DFT results

According to B1WC, Na1 P1 Pt1 S4 (space group I4/mcm) (P = 0.5 GPa) has a computed smallest direct gap of 2.815 eV.

According to r2SCAN0, Ag1 Li1 Se6 Sr2 Y2 (space group Amm2) has a computed smallest direct gap of 3.492 eV.

According to HSE06, Mg3 Se4 Sn1 (space group I$\bar{4}$2m) has a computed smallest direct gap of 2.380 eV.

At the HSE06 level, K2 Na2 O4 Sn1 (space group C2/m) shows a computed smallest direct gap of 2.720 eV.

At the PBEsol level, Br1 I2 In1 Pb1 (space group Cm) shows a computed smallest direct gap of 1.372 eV.

According to optB88-vdW, Cd3 Mg3 Se5 Te1 (space group P3m1) has a computed smallest direct gap of 0.814 eV.

According to PBEsol, Mg3BN3 (space group P4/mmm) (at 16 GPa) (remark: doubtful: the gap is so narrow that the bands may be crossed or inverted) has a computed smallest direct gap of 0.258 eV.

According to r2SCAN+SOC, Br4 Cs1 In3 (space group Cmmm) (same cell size and shape as TlIn$_3$Br$_4$) has a computed smallest direct gap of 1.741 eV.

According to r2SCANh, Ag1 Cs1 Se1 (space group P4/nmm) has a computed smallest direct gap of 1.776 eV.

According to PBEsol, marcasite-type iron diselenide (ε$_{biax}$ = +1% in the (010) plane) has a computed smallest direct gap of 0.868 eV.

At the HSE06 level, MgCd2ZnO4 (space group Imma) shows a computed smallest direct gap of 1.933 eV and a hole mass (harmonic mean over directions) of 0.740 m_e.

According to HSE06, Ag3 As6 C6 Co1 (space group P$\bar{3}$1m) has a computed smallest direct gap of 2.014 eV.

According to PBEsol, Mg2 Ra1 S2 Te1 (space group Immm) (same cell size and shape as RaMg$_2$SeS$_2$) has a computed smallest direct gap of 1.137 eV.

Measurements on unstrained ZnO (P63mc) find a band gap of 3.44 eV (0 K, direct). According to LDA, rock-salt ZnO (space group Fm-3m) (+0.75% uniaxial strain along [001]) has a computed smallest direct gap of 2.680 eV.

According to PBEsol, Cu3NbS2Te2 (space group Cmm2) has a computed smallest direct gap of 1.426 eV.

At the HSE06 level, Mg1 Pb1 S1 Se1 (space group I4$_1$md) shows a computed smallest direct gap of 1.699 eV and a hole mass (harmonic mean over directions) of 0.231 m_e.

According to QSGW, pyrite platinum dinitride has a computed smallest direct gap of 2.655 eV.

According to HISS, Be1 Cl3 Rb1 (space group Cmc2$_1$) (under uniaxial strain of +1.6% in the [001] direction) has a computed smallest direct gap of 7.470 eV.

Experiment gives SiO2 (P42/mnm) at ambient pressure an optical gap of 8.75 eV (single crystal, 290 K, optical absorption threshold). According to PBEsol, quartz (silicon(IV) oxide) (space group P3$_2$21) (P = 8 GPa) has a computed smallest direct gap of 6.286 eV.

At the LDA level, Ag1 Ba1 Bi1 S3 (space group P2$_1$/m) shows a computed smallest direct gap of 0.983 eV.

According to r2SCANh, ordered SnCl$_{1.5}$Br$_{0.5}$ (space group Cmcm) has a computed smallest direct gap of 3.636 eV.

According to HSE06, S2 Sr3 Te1 (space group P$\bar{3}$m1) has a computed smallest direct gap of 2.921 eV.

At the vdW-DF level, As1 Ba1 Br1 Mg1 (space group P4/nmm) shows a computed smallest direct gap of 1.471 eV.

At the LDA level, MgB2GeN4 (space group I-42m) (-2.4% uniaxial strain along [100]) shows a computed smallest direct gap of 3.266 eV.